First-principles data

orthorhombic LuNiC2 (Amm2) by optB88-vdW => lattice constant a 3.456 Å, lattice constant b 4.481 Å, lattice constant c 5.972 Å [expt.: a = 3.447, b = 4.473, c = 5.979 Å (orthorhombic CeNiC2-type, Amm2 setting, powder XRD, on the paper's own axes)]